[sX-LDA] WMoS2Se2 (Pmm2), F_S (next to 1 Mo and 2 W), 1/8 substitution: computed width of the largest electronic gap close to E_F = 0.785 eV, computed energy gap between occupied and unoccupied states = 0.785 eV, net spin magnetisation per cell = 1 μ_B, largest single-site spin moment (m_max) = 1.124 μ_B; vs measured: WMoS2Se2 (alloy, P63/mmc): optical gap 1.74 eV (nanostructure, UV-Vis absorbance)
[HSE06] Ga5P4Sb (Cm), (010)-oriented surface, d_slab = 7.9 Å: computed band-gap energy = 1.72 eV
[GAM] Rb3RhF6 (P-1), v_Rb^{0} (6-fold site), 30 atoms/cell: computed width of the largest electronic gap close to E_F = 2.192 eV, computed energy gap between occupied and unoccupied states = 0.000 eV
[r2SCAN+rVV10] ScNi4Ga (Cmmm), neutral Ga-on-Sc antisite, 36-atom cell: DOS near E_F (about ±0.4 eV) = 0.667 states/eV per atom
[r2SCAN] Co5Pt4Ni4 (I4/m), (110)-oriented surface, d_slab = 13.0 Å: work function φ = 4.47 eV
[PBEsol] Rb2NbF2Br4 (C2/m), (110) surface, 5.9 Å film (remark: doubtful: a missing or small moment may come from starting with too little spin, or none): DOS near E_F (about ±0.2 eV) = 0.562 states/eV per atom
[HSE06] Cu3AsS4 (Pmn21), Br substituting for S (site 2 of 3), 1 in 16: computed width of the largest electronic gap close to E_F = 1.220 eV, computed energy gap between occupied and unoccupied states = 0.000 eV; vs measured: undoped Cu3AsS4 (Pmn21): band gap 1.24 eV
[PBEsol] InFe2Co9N3 (P-3m1): DOS near E_F (about ±0.4 eV) = 0.855 states/eV per atom, spin polarization ratio near the Fermi energy = -54.99 %, largest single-site spin moment (m_max) = 3.045 μ_B, mixing enthalpy with respect to Pm-3m FeCo3N and Pm-3m InCo3N = -1.461 meV atom⁻¹
[r2SCAN] W3Mo5 (Im-3m), C_i^{0}, 32 atoms/cell: DOS near E_F (about ±0.4 eV) = 0.567 states/eV per atom
[HSE06] MgCdSTe (Pmm2), Se substituting for Te, 1 in 8: computed width of the largest electronic gap close to E_F = 1.925 eV, computed energy gap between occupied and unoccupied states = 1.925 eV
[r2SCAN] InGaAl2S6 (C2/c): a-axis length = 13.06 Å, lattice parameter b = 11.85 Å, unit cell dimension c = 6.670 Å
[r2SCAN] SnGe3 (Pmm2), (110)-oriented surface, H-passivated thin film, t = 7.1 Å: ionization potential (IP) = 5.12 eV